Simulation summary

GGA-PBEsol predicts that AgGa3As2Se2 (space group P-4m2) (-1.2% biaxial strain in the (110) plane) (remark: without LO-TO splitting) has a top optical phonon of 271 cm-1.
HISS predicts that SiO2 (space group C2) (-0.8% isotropic strain within the (010) plane) (remark: without LO-TO splitting) has a top optical phonon of 1266 cm-1. Experimentally, unstrained SiO2 (P42/mnm) has a highest zone-centre phonon of 966.2 cm⁻¹ (Raman).